DFT results

double perovskite Ba2InTaO6, Co_Ta | r2SCAN with HSE06 band edges | transition level below conduction band (-3/-4): 0.22 eV
Ni0.375Mg0.625MoO4 (P2/c), random alloy | r2SCAN+U | mixing energy: 0.9 meV/atom | net spin moment: 0.00 μB/atom
Si-I, Al_Si-B_Si | r²SCAN | lowest energy found relative to the nearest pair (charge -2, 3.85 Å apart): 0.04 eV | lowest energy found relative to the nearest pair (charge -2, 4.52 Å apart): 0.02 eV | lowest energy found relative to the nearest pair (charge -2, 5.45 Å apart): -0.03 eV
CeYZn2As2O2 (P4mm) | r²SCAN | field gradient's asymmetry (Y): 0.05 | field gradient's asymmetry (Zn): 0.69
Ti-Ir-Pd-Al compound TiIrPdAl (I-4m2) | r²SCAN | quadrupole coupling size (Ir): 215 MHz | highest NQR line (Ir): 108 MHz | field gradient Vzz (Pd): -0.98 ×10²¹ V/m² | quadrupole coupling size (Pd): 15.6 MHz | highest NQR line (Pd): 4.67 MHz
face-centered cubic Ir | PBE0 | volume: 14.0 Å³ per atom [measured: volume = 14.15 Å³/atom (diffraction)]
Ba-Zn compound Ba5Zn4 (C2/m) | r²SCAN | resistivity times mean free path along worst axis: 147 ×10⁻¹⁶ Ω m²
Ag2NiCr2S6 (silver nickel chromium sulfide) (C2/m) | r2SCAN+SOC | orbital moments (spins along [1 0 −0.24], Cr): -0.018 μB | orbital moments (spins along b, Cr): -0.018 μB
Sc3Pt2CuIn3 (P-62m) | r²SCAN | field gradient Vzz (Pt): 34.5 ×10²¹ V/m² | field gradient's asymmetry (Pt): 0.00
Zr-Zn-In compound ZrZnIn (Amm2) | r²SCAN | energy above hull: 43 meV/atom
La-Au-Zn compound La5AuZn2 (I4/mcm) | r²SCAN | field gradient Vzz (Au): -9.04 ×10²¹ V/m² | field gradient's asymmetry (Au): 0.00 | quadrupole coupling size (Au): 120 MHz | highest NQR line (Au): 59.8 MHz
BaGa2GeS6 (P1) | r²SCAN | rms displacement at 298 K (Ba, a): 0.151 Å | rms displacement at 298 K (Ba, b): 0.155 Å | rms displacement at 298 K (Ba, c): 0.149 Å | rms displacement at 298 K (Ga, a): 0.107 Å | rms displacement at 298 K (Ga, b): 0.102 Å | rms displacement at 298 K (Ga, c): 0.099 Å
Nb-Co-Rh compound NbCoRh2 (P4/mmm) | r2SCAN+SOC | magnetic anisotropy constant: 0.24 MJ/m³ | magnetic anisotropy energy: 0.082 meV per magnetic atom
Ba2AgSi3 (Fddd), Si vacancy, site 32h at 0.11 0.3 0.88 | HSE06 (remark: further charges may be stable) | transition level above valence band (+1/0): 0.06 eV | transition level below conduction band (+1/0): 0.10 eV
La-Sc-Zn compound La6ScZn2 (C2/m) | r²SCAN | quadrupole coupling size (Zn): 6.53 MHz | highest NQR line (Zn): 1.90 MHz
Pd-Cu-Au compound Pd6Cu5Au (Cmmm), 197Au Mössbauer parameters | r²SCAN | quadrupole splitting (Au): -0.08 mm/s | field gradient Vzz (Au): -0.72 ×10²¹ V/m² | field gradient's asymmetry (Au): 0.15
Y3CuO6 (yttrium copper oxide) (P-1), Y_Cu, at the chemical potentials of the host's decomposition phases | r2SCAN with HSE06 band edges | formation energy with Fermi level in mid gap: 1.09 eV
body-centered cubic Li | r²SCAN | longitudinal speed of sound: 5.88 km/s | transverse speed of sound: 2.87 km/s | Debye temperature: 308 K [measured: longitudinal speed of sound = 5.27 km/s (polycrystal, 295 K, ultrasonic pulse-echo), transverse speed of sound = 2.3 km/s (polycrystal, 295 K, ultrasonic pulse-echo), Debye temperature = 344 K (low-temperature value)]
Ni-Pt compound Ni7Pt5 (C2/m) | r²SCAN | mean Bader basin volume (Ni): 10.4 Å³ | mean Bader basin volume (Pt): 16.2 Å³
ordered Mg1.5Zn4.5Au (Immm), 197Au Mössbauer parameters | r²SCAN | quadrupole splitting (Au): 1.86 mm/s | field gradient Vzz (Au): 17.2 ×10²¹ V/m² | field gradient's asymmetry (Au): 0.36
WN2 (tungsten nitride) (P6422) | r²SCAN | hole polaron mass: 1.2 m_e
BaPdAuGaSn (P4/nmm), 197Au Mössbauer parameters | r²SCAN | quadrupole splitting (Au): -1.32 mm/s | field gradient Vzz (Au): -12.4 ×10²¹ V/m² | field gradient's asymmetry (Au): 0.00
AgAuCl4 (silver gold chloride) (C2/c), free holes | r2SCAN+SOC (remark: The undoped crystal's own electrons and holes change the coefficient by 10 μV/K or more up to 10¹⁸ per cm³ at 600 K and up to 10¹⁹ at 900 K, and the second set's often at heavier doping and lower temperature too. Those values, of which some even have their sign reversed, hang on the gap, and on giving electrons and holes the same relaxation time. r2SCAN usually makes a gap too narrow. HSE06 gives these bands a gap of 1.83 eV) | highest power factor over relaxation time (300 K): 13 ×10¹⁰ W/(m K² s) | highest power factor over relaxation time (600 K): 20 ×10¹⁰ W/(m K² s) | highest power factor over relaxation time (900 K): 22 ×10¹⁰ W/(m K² s)
Ti3O3N2 (Cm), O_N, 2a site at (0.82, 0, 0.06) | DD-RSH-CAM (remark: further charges may be stable) | transition level below conduction band (+1/0): 0.52 eV
junction between GaSb and In0.6875Al0.25Ga0.0625P0.375Sb0.625 on a (110) InAs substrate | HSE06+SOC | electron barrier from the first layer into the second: -0.119 eV | calculated second layer's gap: 0.828 eV
PtAu7Zn4 (P-1) | r²SCAN | field gradient Vzz (Pt): 9.39 ×10²¹ V/m² | field gradient's asymmetry (Pt): 0.74
orthorhombic BaGeO3, As_Ge, under the most favorable growth conditions for the defect | r2SCAN with HSE06 band edges | formation energy with Fermi level at valence band top (charge 0): 2.01 eV
AuAsTe (Cm), 197Au Mössbauer spectrum | r2SCAN+rVV10 | quadrupole splitting (Au): 2.61 mm/s | field gradient Vzz (Au): 23.9 ×10²¹ V/m² | field gradient's asymmetry (Au): 0.41
Sr-Ir-Zn compound SrIr2Zn2 (I4/mmm) | r²SCAN | quadrupole coupling size (Ir): 204 MHz | highest NQR line (Ir): 102 MHz
Ba2BiCu3O6 (barium bismuth copper oxide) (P4/mmm) | r²SCAN | slowest magnon speed: 10 km/s
Ca-Pa-Ir compound Ca2PaIr2 (C2/c) | r²SCAN | field gradient Vzz (Ir): 18.8 ×10²¹ V/m² | field gradient's asymmetry (Ir): 0.87
Hf-Cr-Al compound HfCr2Al4 (I4/mmm) | r2SCAN+SOC | orbital moments (spins along c, Cr): 0.010 μB | orbital moments (spins along a, Cr): -0.004 μB